Within PBEsol, tetragonal Zn2STe [I-42d, tetragonal] is found to have an E_form of -0.57 eV/atom.
Within EAM (force field), tetragonal TiPtCuAu [I-4m2, tetragonal] (remark: doubtful: it relaxed to a cell whose proportions differ from the given one's by over 8%) is found to have a C44 of 71.74 GPa, a frequency of the highest optical mode at Γ in the computed cell of 239.4 cm^-1 and a Hill-averaged Poisson ratio of 0.401.
rhombohedral PtCu3 [R-3m, rhombohedral] was studied in r2SCAN, where its volume per atom equals 12.7 A^3/atom.
CrW3 [Immm] was studied in r2SCAN, where its volume per atom equals 14.9 A^3/atom.
trigonal MnCdSe2 [P-3m1, trigonal] (3 + 3 superlattice) was studied in PBEsol (remark: not the ground state), where its net magnetic moment μ equals 1.07 μB per atom.
monoclinic Ta2Te2Se3S3 [C2, monoclinic] (2 + 2 superlattice) was studied in HSE06, where its E_form equals -0.50 eV/atom.
Within SevenNet-0 (machine-learned potential), cubic Nb6TlIn [Pm-3, cubic] (1 + 1 superlattice) is found to have an E_form of 0.11 eV/atom.
In the lab, AlAg (R-3m) shows a volume of 17.18 Å³/atom (diffraction). trigonal AlAg [P-3m1, trigonal] (4 + 4 superlattice) was studied in PET-MAD-S 1.6 (machine-learned potential), where its volume per atom equals 16.7 A^3/atom.
A15 V3Pd was studied in rev-vdW-DF2 (remark: doubtful: it includes the strain energy of another functional's geometry), where its E_form equals -0.14 eV/atom.
orthorhombic CuNiAlB2 [Cmmm, orthorhombic] (2 + 2 superlattice) was studied in r²SCAN-L (remark: doubtful: it includes the strain energy of another functional's geometry), where its E_form equals 0.02 eV/atom.
orthorhombic Fe3Pt [Pmmn, orthorhombic] was studied in PBEsol (remark: doubtful), where its calculated density equals 12.78 g/cm3, its mean nearest-neighbour (NN) spacing equals 2.498 Å, its lattice parameter a equals 4.121 Å, its b-axis lattice constant equals 5.045 Å, its length of lattice vector c equals 4.532 Å and its mean separation ⟨d⟩ between iron and its 12 closest neighbors equals 2.552 Å.
trigonal Ti2SeS [P-3m1, trigonal] (2 + 2 superlattice) was studied in PET-OMat-S (machine-learned potential), where its volume per atom equals 16.0 A^3/atom.
cubic Ta [Im-3m, cubic] was studied in HSE06, where its mean density of states in a window of roughly ±0.4 eV centred on EF equals 1.080 states/eV per atom.
A 2D sheet of SnZnS2 was studied in SevenNet-l3i5 (machine-learned potential) (remark: doubtful: it includes the strain energy of another functional's geometry), where its E_form equals -0.46 eV/atom.
Rb2K2AgAuP2 [C2] (1 + 1 superlattice) was studied in SCAN, where its theoretical electronic band gap equals 1.29 eV.
tetragonal MgAlY6C2 [P4/mmm, tetragonal] (2 + 2 superlattice) was studied in N12 (remark: doubtful: it includes the strain energy of another functional's geometry), where its E_form equals -0.27 eV/atom.
Within HISS, a 2D sheet of NiO2 is found to have an ionization potential (IP) of 10.60 eV.
tetragonal MgMnSe2 [P4/nmm, tetragonal] (4 + 4 superlattice) was studied in MVS (remark: not the ground state), where its largest single-site spin moment (m_max) equals 4.516 μ_B.
Within r²SCAN+D3(BJ), rhombohedral TiSeHBr [R3m, rhombohedral] is found to have an E_form of -1.10 eV/atom.
Within r2SCAN, HfZrInN [P2/m] (1 + 1 superlattice) is found to have a volume per atom of 17.1 A^3/atom.
Within BEEF-vdW, a 2D sheet of SnAsSe3 (two layers, turned 180°, Se over a deeper Se) is found to have a vacuum work function of 5.45 eV.
Within PBEsol, Ca2MgBeSb2H2 [P3m1] (3 + 3 superlattice) is found to have a volume per atom of 19.1 A^3/atom.
trigonal Ca2Ni3CuSiGe [P3m1, trigonal] (1 + 1 superlattice) was studied in v2-sregTM, where its theoretical electronic band gap equals 0.00 eV.
Within PET-OMat-S (machine-learned potential), InAl2GaP2Sb2 [P1] is found to have a volume per atom of 26.4 A^3/atom.
tetragonal B2AsP [P-4m2, tetragonal] (1 + 1 superlattice) was studied in r2SCAN (remark: doubtful), where its me* equals 0.39 m_e.
orthorhombic MgCdTe2 [Pmmn, orthorhombic] (4 + 4 superlattice) was studied in HSE06, where its theoretical electronic band gap equals 0.00 eV.
Within v2-sregTM, hexagonal Ti4GeB2P [P-6m2, hexagonal] is found to have a mean density of states in a window of roughly ±0.4 eV centred on EF of 0.462 states/eV per atom.
Within PBEsol, hexagonal CrC [P6_3/mmc, hexagonal] (remark: doubtful: two programs disagree under PBEsol) is found to have an extinction coefficient k at 589 nm of 3.214.
orthorhombic BAl2PSb2 [Imm2, orthorhombic] was studied in HSE06, where its theoretical electronic band gap equals 0.00 eV.
Within r²SCAN+rVV10, a sheet of SnAt2 is found to have a theoretical electronic band gap of 1.82 eV.
orthorhombic NiRuAl3 [Cmmm, orthorhombic] (1 + 1 superlattice) was studied in HSE06, where its theoretical electronic band gap equals 0.00 eV.
Measurements on CeS2 (phase not stated) find a formation enthalpy of -153.9 kcal/mol (298 K). Within MS-PBEl, CeS2 [Fm-3m] is found to have an E_form of -1.75 eV/atom.